Calculations on CsAu2P (R-3m) with HSE yield a theoretical smallest direct band-gap energy E_g,dir of 2.23 eV.

Calculations on As₃S₅U₄ (No. 111) with r²SCAN (remark: the magnetic order is undecided) yield a total magnetic moment per atom of 0.88 μB/atom.

Calculations on NiVF6 (R-3) with r2SCAN+rVV10 yield a total magnetic moment per atom of 0.00 μB/atom.

With r2SCAN+rVV10, we obtain for Co2SiSe4 (I-4) an E_f of -0.36 eV/atom.

With GGA-PBE, we obtain for Ba₃C₄N₂Ni (No. 11) an average volume per atom of 21.6 Å³/atom.

With r2SCANh, we obtain for Ba2BiO3I (R3) a total magnetic moment per atom of 0.00 μB/atom.

With r2SCAN+rVV10, we obtain for Br₂Cl₂Ni (No. 164) (remark: the magnetic order is undecided) a maximum on-site magnetic moment of 1.59 μB, a magnetization of 0.19 T and an E(lowest non-FM order) − E(FM) of 1 meV per magnetic atom.

With r²SCAN, we obtain for MnFe6ZnC (I-4m2) an E_f of 0.09 eV/atom.

Experimentally, CaMg2Sb2 (P-3m1) has a volume of 28.51 Å³/atom (diffraction). Calculations on CaMg2Sb2 (P-3m1) with GGA-PBE yield an average volume per atom of 28.8 Å³/atom.

With GGA-PBE, we obtain for B₄Rh₄Tm (No. 137) an average volume per atom of 11.6 Å³/atom.

With r2SCAN+rVV10, we obtain for BiCaNa (No. 216) a total magnetic moment per atom of 0.00 μB/atom.

With HSEsol, we obtain for Br₃CsPb (No. 15) a total magnetic moment per atom of 0.00 μB/atom.